crystal, space group, theory, atomic volume [A^3/atom], experiment
tetragonal Cs2Yb2BiAs, P4mm, r²SCAN+rVV10, 39.4, -
Y2NiSb, Amm2, r2SCAN, 23.9, -
tetragonal WPd6Cu, P4/mmm, r2SCAN, 14.5, -
orthorhombic Pd3Pt3Zn2, Pmmm, r2SCAN, 14.6, -
monoclinic Ca2YWO6, C2/m, r²SCAN+U, 13.2, -
C10H5F5Fe, P21/m, r²SCAN+rVV10, 10.2, "volume = 10.81 Å³/atom (100 K, diffraction)"
tetragonal Co4RuAl5, P4/mmm, r2SCAN, 11.8, -
rhombohedral LaAu8Bi3, R3m, r2SCAN, 21.9, -
cubic YHfRu2, Fm-3m, r2SCAN, 18.0, -
tetragonal Hf2TaFe, P4/mmm, r2SCAN, 17.8, -
rhombohedral Rb2Mg(SeO3)2, R-3m, r2SCAN, 15.9, -
orthorhombic BaZnGa2Sn, Imm2, r2SCAN, 24.1, -
tetragonal BaCaGa, P4/nmm, r2SCAN, 36.7, -
CeTaV2O6, R3, r²SCAN+U, 12.4, -
tetragonal KBaNpO4, I4mm, r2SCAN, 18.2, -
NiCu, P-6m2, r2SCAN, 10.9, -
YbFe(PO4)2, C2/m, r²SCAN+U, 11.8, -
KGaPu2Cl8, P2/m, r²SCAN+rVV10, 26.9, -
monoclinic Na2CrSiO4(CO3), P2_1/m, r²SCAN+U, 12.2, -
FeNi3, R-3m, r2SCAN, 10.8, FeNi3 (Pm-3m): volume = 11.14 Å³/atom (diffraction)
SrIn2PaI8, P2/m, r²SCAN+rVV10, 46.0, -
monoclinic Hg2SiF8, C2/m, r2SCAN, 13.4, -
orthorhombic RbAgZnSe2, Cmme, r²SCAN+rVV10, 27.0, -
monoclinic C7H4AgNO5, P2_1/c, r²SCAN+rVV10, 10.1, -
triclinic NbSbF10, P-1, r²SCAN+rVV10, 14.2, volume = 15.69 Å³/atom (diffraction)
orthorhombic Pt3Cu4, Imm2, r2SCAN, 13.3, -
Na2PuTiSe4, P2/m, r2SCAN, 23.9, -
orthorhombic NiAuIn2, Imm2, r2SCAN, 18.7, -
hexagonal YMn6Si6, P6/mmm, r2SCAN, 13.4, -
monoclinic K2HfSnS4, P2/m, r²SCAN+rVV10, 24.6, -
trigonal RbKThCl6, P-31c, r²SCAN+rVV10, 35.8, -
monoclinic InGaHfF6, C2, r2SCAN, 19.8, -